Al1 Sb1 Ti6 (P$\bar{6}$m2), at 7.5 GPa by DFT (PBEsol) -> DOS near E$_F$ (about ±0.2 eV) 0.990 states/eV per atom
YGaN2 (P3m1) by hybrid DFT (HSE06) -> computed minimum vertical band gap 2.108 eV
Al4 Ir3 Rh1 (Im$\bar{3}$m) by RPBE (remark: doubtful) -> DOS near E$_F$ (about ±0.2 eV) 0.275 states/eV per atom
GeSb2Te4 (I-4m2) by DFT (PBE) (remark: without LO-TO splitting) -> highest phonon wavenumber at q = 0 (without LO–TO splitting) 99 1/cm; vs expt.: GeSb2Te4 (alloy, R-3m): highest zone-centre phonon = 172.5 cm⁻¹ (film, Raman scattering at 633 nm)
B6 C6 La1 Lu1 (R3m) by PW91 -> DOS near E$_F$ (about ±0.4 eV) 0.214 states/eV per atom
Zn4S3Te (Cm) by MACE-MPA-0 (machine-learned potential) (remark: without LO-TO splitting) -> highest phonon wavenumber at q = 0 (without LO–TO splitting) 284 1/cm
Bi2 Cl1 Dy1 O4 (P4/mmm) by DFT (PBE) -> mass density 8.145 g/cm^3, mean distance to the closest neighbouring atom 2.417 Å, unit-cell parameter a 3.903 Å, lattice constant c 9.100 Å, average of the 8 shortest interatomic distances from the Dy site 2.400 Å; vs expt.: a = 3.855, c = 8.893 Å (diffraction)
Mn1 O6 Sr2 Ti1 (P4/mmm), +2% uniaxial strain along [100] by DFT (PBEsol) (remark: not the ground state) -> atomic volume 11.6 A^3/atom